Computed values

Crystal & Space group & lab value & Functional & Result \\
\hline
tetragonal ordered Cd0.8Zn0.2Te & I-4 & - & r2SCAN+rVV10 & shear modulus G 15 GPa; Young's modulus 41 GPa \\
orthorhombic ordered Hf1.5Ti0.5N & Amm2 & - & r2SCAN & density 11.59 g/cm^3; decomposition energy (negative if stable) 35 meV per atom; E_coh 6.91 eV atom⁻¹; density of states at the Fermi energy 0.42 per eV per atom \\
tetragonal Cu2 Mg1 Sn1 Te4 & I-42m & - & phonons at Γ and the response to a field (r2SCAN+rVV10) & static dielectric constant used in AMSET 13.6; effective polar phonon energy 24 meV \\
orthorhombic Ba3 O1 Sb3 Ta1 & Pnma & - & phonons at Γ and the response to a field (r2SCAN+rVV10) & static dielectric constant used in AMSET 14.0; effective polar phonon energy 16 meV \\
In2GeS & I-42d & - & HSEsol & total magnetic moment per atom 0.00 μ_B/atom \\
zinc-blende ZnS & F-43m & volume = 20.51 Å³/atom (diffraction) & first-order quasi-harmonic phonons in HSE06 (with r2SCAN's k-mesh correction) & HSE06 volume at room temperature including vibrational effects 20.13 Å³ per atom; fraction of the positive expansion contribution compensated by NTE modes (mode Grüneisen parameter γ_i < 0) at room temperature, calculated with HSE06 9 % \\
monoclinic Si2 Te1 & P2/c & - & optB86b-vdW & density 4.03 g/cm^3; decomposition energy (negative if stable) 82 meV per atom; density of states at the Fermi energy 0.11 per eV per atom \\
monoclinic Ba1 O2 Rb2 & P21/c & - & r2SCAN+rVV10 & ΔE_f -1.77 eV atom⁻¹ \\
half-Heusler HfPtSn & - & - & HSE06 & theoretical E_g^dir 2.47 eV; theoretical fundamental gap including spin–orbit effects 1.14 eV \\
trigonal ordered Sn0.75Si0.25O2 & P3221 & - & r2SCAN & density 4.55 g/cm^3; decomposition energy (negative if stable) 320 meV per atom; E_coh 4.94 eV atom⁻¹ \\
orthorhombic Al1 Ca3 Zn1 & Cmcm & - & vdW-DF-cx & ΔE_f -0.19 eV atom⁻¹ \\
monoclinic Al4 Ba1 O8 Pb1 & Pm & - & HSE06, of the electrons alone, at long wavelengths & optical birefringence 0.022; optical refractive index 1.740 \\